DFT results

compound & space group & system & method & remark & result & lab value \\
\hline
tetragonal PtRuHfSi$_{2}$ & I$\bar{4}$m2, No. 119 & - & DFT (PBE) & without LO-TO splitting & highest zone-center phonon 558 cm-1 & - \\
rhombohedral ordered Ta$_{0.5}$Nb$_{0.5}$Si & R$\bar{3}$m, No. 166 & external pressure of 12 GPa & r2SCAN meta-GGA & - & density of states within about 0.2 eV of the Fermi level 0.552 states/eV per atom; mean Fermi velocity 5.509 10⁵ m/s & - \\
MoRu3 & Pm-3m & - & r2SCAN+rVV10 & - & density of states within about 0.2 eV of the Fermi level 0.868 states/eV per atom; mean Fermi velocity 5.211 10⁵ m/s; shear modulus (Hill average) 175.4 GPa; Young's modulus (Hill average) 446.4 GPa; elastic constant C11 475.5 GPa; elastic constant C12 252.3 GPa & - \\
Na2CuF4 & P21/c & +3% uniaxial strain along [010] & SevenNet-l3i5 (machine-learned potential) & - & volume 12.9 Å³/atom & unstrained Na2CuF4 (P21/c): volume = 12.26 Å³/atom (diffraction) \\
rhombohedral Al$_{4}$NiRhMo$_{2}$ & R$\bar{3}$m, No. 166 & - & revPBE & - & theoretical band gap 0.00 eV & - \\
wurtzite SiC & - & -1% uniaxial deformation along [0001] & r2SCAN meta-GGA & - & lattice constant a 3.077 Å; lattice constant c 4.997 Å; density 3.251 g/cm³; mean distance to the nearest neighbour 1.880 Å; shortest distance from Si to its first shell of neighbours 1.880 Å; longest distance from Si to its first shell of neighbours 1.883 Å & unstrained SiC (α (2H), P63mc): density = 3.18 g/cm³ (single crystal, whiskers); unstrained SiC (α, wurtzite, P63mc): a = 3.081, c = 5.039 Å \\
tetragonal ZrSnPb$_{2}$S$_{2}$O$_{4}$ & I4/m, No. 87 & - & MACE-MPA-0 (machine-learned potential) & - & volume 17.5 Å³/atom & - \\
trigonal Nb$_{2}$S$_{2}$SeTe & P3m1, No. 156 & 31% unlike-species pairs, P3m1 ordering & PBE+D3(BJ) & - & lattice constant a 3.404 Å; lattice constant c 12.48 Å; density 6.049 g/cm³; mean distance to the nearest neighbour 2.538 Å & - \\
orthorhombic TaTiSi$_{2}$ & Pmm2, No. 25 & - & DFT (PBEsol) & - & formation energy -0.46 eV/atom & - \\
MnLi & Pm-3m & - & PW91 & - & theoretical band gap 0.00 eV & - \\
tetragonal Hf$_{2}$InCsO$_{6}$ & P4/mmm, No. 123 & - & DFT (PBE) & - & formation energy -2.43 eV/atom & - \\
orthorhombic ordered Zr$_{0.5}$Ti$_{0.5}$Si$_{2}$ & F222, No. 22 & (010) in-plane biaxial strain of +1.6% & DFT (PBEsol) & - & density of states within about 0.2 eV of the Fermi level 0.361 states/eV per atom; energy relative to the unstrained cell 9.255 meV/atom; mean in-plane stress, positive in tension 6.286 GPa & - \\
trigonal Nb$_{2}$CN & P3m1, No. 156 & - & DFT (PBEsol) & - & lattice constant a 3.257 Å; lattice constant c 5.815 Å; density 6.583 g/cm³; mean distance to the nearest neighbour 2.019 Å & - \\
ScAl5WO12 & P1 & - & DFT (PBEsol) & doubtful: it includes the strain energy of another functional's geometry & formation energy -2.85 eV/atom & - \\
rhombohedral Ag$_{2}$FI & R$\bar{3}$m, No. 166 & - & PET-MAD-S 1.6 (machine-learned potential) & doubtful: it relaxed to a cell whose proportions differ from the given one's by over 8%; without LO-TO splitting & highest zone-center phonon 155 cm-1 & - \\
cinnabar-type HgTe & - & external pressure of 4 GPa & DFT (PBEsol) & - & lattice constant a 4.327 Å; lattice constant c 9.970 Å; density 10.11 g/cm³; mean distance to the nearest neighbour 2.739 Å; shortest distance from Hg to its first shell of neighbours 2.739 Å; longest distance from Hg to its first shell of neighbours 2.991 Å & HgTe (zincblende, F-43m) at ambient pressure: density = 8.12 g/cm³ (300 K) \\
L12 Ru$_{3}$Nb & Pm$\bar{3}$m, No. 221 & - & DFT (PBEsol) & - & lattice constant a 3.850 Å; density 11.53 g/cm³; mean distance to the nearest neighbour 2.722 Å; shortest distance from Nb to its first shell of neighbours 2.722 Å; longest distance from Nb to its first shell of neighbours 2.722 Å & - \\
Sn5SbAs6 & Cm & -1% biaxial strain in the (100) plane & PBE+D3(BJ) & - & density of states within about 0.4 eV of the Fermi level 0.391 states/eV per atom & - \\
hexagonal CaFCl & P6$_{3}$/mmc, No. 194 & +1.5% uniaxial deformation along [1$\bar{1}$00] & PBE+D3 & - & electron effective mass 0.56 m_e & - \\
NaSbF6 & Fm-3m & +1.6% uniaxial strain along [110] & DFT (PBEsol) & - & volume 18.8 Å³/atom & unstrained NaSbF6 (Fm-3m): volume = 17.13 Å³/atom (diffraction) \\
ZnO & P42/mnm & - & r2SCAN+D3(BJ) & doubtful: it includes the strain energy of another functional's geometry & energy relative to the wurtzite structure 37.61 meV/atom & - \\
tetragonal ZnFeCo$_{2}$ & P4/mmm, No. 123 & - & MACE-MPA-0 (machine-learned potential) & - & volume 11.9 Å³/atom & - \\
orthorhombic Ti$_{2}$LaKO$_{6}$ & Pmm2, No. 25 & - & PBEsol+U & doubtful & hole mass (harmonic mean over directions) 1.166 m_e & - \\
zinc-blende GeC & F-43m & +2% biaxial strain in the (001) plane & r2SCAN meta-GGA & - & volume 12.3 Å³/atom & - \\